DFT results

According to PET-OMAD-S (machine-learned potential), Hf5NbRu4 (P4/mmm) has a formation energy of -0.60 eV atom⁻¹. At the r²SCAN level, a Pd_Ti center in beta-Ti3Au (substituted fraction x = 1/24) shows an a-axis length of 5.079 Å, an average distance from the dopant site to its 14 nearest neighbors of 2.949 Å and a per-atom volume change ΔV/V_0 of -0.328 %. According to HSE, a neutral Li interstitial in CsGeO6I (P312) (27-atom cell, from the pure elements) has an energy of formation of -1.83 eV. According to r²SCAN+SOC, a neutral Vac_In center in Pt5InBi (P4/mmm) (28-atom supercell, referenced to the pure elements) (remark: doubtful: it includes the strain energy of another functional's geometry) has an energy of formation of 2.53 eV. According to r²SCAN+D3(BJ), a neutral Ag_Nb center in Ag3NbSe2Te2 (Cmm2) (32-atom simulation cell) (remark: doubtful: the moment doesn't fit the electron count, so bands are partly filled on this k-mesh) has a net magnetic moment of the simulation cell (spin only) of 2.441 Bohr magnetons and a maximum local spin moment of 0.308 Bohr magnetons. As measured, bulk AgBiOSe (P4/nmm) has a band gap of 0.95 eV (powder, diffuse reflectance). At the N12 level, the (101) surface of AgBiOSe (P4/nmm) (11.0 Å film) shows a calculated energy band gap of 0.35 eV. At the OFR2 level, Zr3CN2 (P-6m2) shows a D(E) averaged from about 0.4 eV below to about 0.4 eV above E_F of 0.263 states/eV per atom. At the PET-OMat-S (machine-learned potential) level, a neutral Ta_Fe center in Ta6VFe (I4/mmm) (32-atom supercell, referenced to the pure elements) shows an energy of formation of 0.62 eV. At the HSE level, Li2CdSiTe3Se (Cm) shows a calculated energy band gap of 2.02 eV. At the r²SCAN level, a neutral C_i center in Cu3AsTe4 (I-42m) (32-atom simulation cell) shows a maximum displacement of a host atom from its unrelaxed position of 1.194 Å. At the SevenNet-0 (machine-learned potential) level, the (11-20) surface of Mg3Pd (P63/mmc) (6.9 Å film) shows a surface energy of 0.67 J m-2. At the r²SCAN level, Ag substituting for Pt in Sr3Pt (P312) (1 in 6) shows an a-axis length of 7.487 Å, a c-axis lattice parameter of 7.139 Å, an average distance from the dopant site to its 6 nearest neighbors of 3.166 Å and a per-atom volume change ΔV/V_0 of 1.930 %. At the r²SCAN0 level, Al4NP2As (Pmm2) shows a calculated largest energy gap near the Fermi level of 2.432 eV and a calculated E_LUMO − E_HOMO of 2.432 eV. According to r²SCAN+D3(BJ)-ATM, the (110) face of Nb4Ru5Zn (P4/mmm) (d_slab = 8.9 Å) (remark: doubtful) has a D(E) averaged from about 0.2 eV below to about 0.2 eV above E_F of 0.582 states/eV per atom. At the SevenNet-l3i5 (machine-learned potential) level, the (101) face of Hf3Mn2Pd (P4/mmm) (d_slab = 9.0 Å) shows a surface energy of 1.65 J m-2. At the HSE level, a neutral W_Ta center (site 3 of 3) in Ta5WAl2C4 (P-3m1) (48-atom simulation cell) shows a D(E) averaged from about 0.4 eV below to about 0.4 eV above E_F of 0.270 states/eV per atom. According to r²SCAN, Mo3PbO8 (Immm) has an atomic volume of 12.6 A^3/atom. At the PBEsol+DMFT level, NbTl2F4 (Fmmm) shows a calculated energy band gap of 0.00 eV. At the GGA-PBEsol level, a vanadium substitutional on titanium in ordered Hf0.5Zr0.25Ti0.25O2 (P-42m) (substituted fraction x = 1/4) shows a net magnetic moment of the simulation cell (spin only) of 1 Bohr magnetons and a maximum local spin moment of 0.790 Bohr magnetons. At the GGA-PBEsol level, the (010) face of Sc5HfZn6 (Cmmm) (d_slab = 20.9 Å) shows a work function φ of 3.87 eV. According to GGA-PBEsol, NaTe (Pbam) has an atomic volume of 27.7 A^3/atom. According to r²SCAN+D3(BJ)-ATM, a sheet of ordered SnS1.6Se0.4 (C2/m) (2-layer-thick film) has a CBM depth below vacuum of 5.20 eV. At the GGA-PBEsol level, the (110) face of LaPdGa4 (Cmcm) (d_slab = 12.5 Å) shows a work function φ of 3.53 eV. At the BEEF-vdW level, the (11-20) face of SrMnTeO6 (P312) (d_slab = 5.1 Å) shows a calculated energy band gap of 0.88 eV. According to GGA-PBEsol, Y3Sc7 (C2/m) has a D(E) averaged from about 0.2 eV below to about 0.2 eV above E_F of 1.767 states/eV per atom, a polycrystalline shear modulus in the Voigt-Reuss-Hill approximation of 23.88 GPa, a Hill-averaged Young's modulus of 61.71 GPa, an isotropic Poisson ratio (VRH) of 0.292, a longitudinal sound speed in the polycrystalline material of 4.649 km s⁻¹ and a speed of sound (shear waves, polycrystal) of 2.520 km s⁻¹. According to PET-OMat-S (machine-learned potential), a Si_As center in Sc8CAs3S3 (R-3m) (substituted fraction x = 1/6) has a substitution energy E_sub of 1.49 eV. In experiments on Cu2ZnSiS4 (Pmn21), the band gap is 3.25 eV (orthorhombic, wurtzite-derived). According to evGW0@r²SCAN, wurtz-stannite Cu2ZnSiS4 has a calculated largest energy gap near the Fermi level of 2.339 eV and a calculated E_LUMO − E_HOMO of 2.339 eV. At the GGA-PBEsol level, the (100) face of In2GaAs2Sb (I-4m2) (d_slab = 4.3 Å) shows a CBM depth below vacuum of 4.13 eV. According to OFR2, a neutral S vacancy (next to 3 Sc and 3 Zr) in Sc2ZrS3 (P63/mmc) (36-atom cell) has a D(E) averaged from about 0.4 eV below to about 0.4 eV above E_F of 0.511 states/eV per atom. According to HSE, Tl4InBr5 (I4/m) has a calculated E_g (direct) of 2.599 eV. At the HSE level, a (11-20) film of RbCrVCl6 (slab thickness of about 9 Å) shows an IP of 5.63 eV. According to HISS, CaNiIn4 (Cmcm) has a calculated energy band gap of 0.00 eV.